r2SCAN predicts that VBeCsO4 [F-43m] has an electronic permittivity by r2SCAN of 3.14.

r2SCAN predicts that the (02-21) Al2Zn9Ba8Si35 surface [R3] has a surface energy of 0.82 J/m2.

r2SCAN gives Nb5Sb4 [I4/m] an energy of formation of -0.37 eV/atom.

r²SCAN+rVV10 gives the (0001) Al3SbTe3 surface [P-3m1] an ionization energy of 5.53 eV.

r2SCAN gives the (100) Al4Zn7Cu6Se16 surface [P1] a surface energy of 0.43 J/m2.

r2SCAN gives the (013) Ir3RuO8 surface [Immm] a surface energy of 2.04 J/m2.

r2SCAN predicts that the (107) Re4W2NbTa2 surface [I4/mmm] has a work function of 4.55 eV.

r2SCAN gives PbPd5RhMg5 [I-4m2] a density of 8.26 g/cm³, an energy above competing phases of 23 meV/atom, a cohesive energy of 3.71 eV/atom and a states at Fermi level of 0.35 per eV per atom.

r²SCAN+rVV10 predicts that InHgP2 [P-4m2] has a net moment of 0.00 μB/atom.

PBEsol predicts that LiTi2B6 [C2/m] has a shear modulus of 186 GPa and a Young's modulus of 426 GPa.

HSE06 gives chalcopyrite CuInSe2 [I-42d] a calculated least direct gap of 0.78 eV and a calculated band gap with spin-orbit coupling of 0.69 eV. In experiments on it, the band gap is 1.04 eV (chalcopyrite, single crystal, 300 K, spectroscopic ellipsometry) and the band gap is 1.01 eV (tetragonal, direct).

r²SCAN+rVV10 gives SbTe2 [P-3m1] a net moment of 0.00 μB/atom.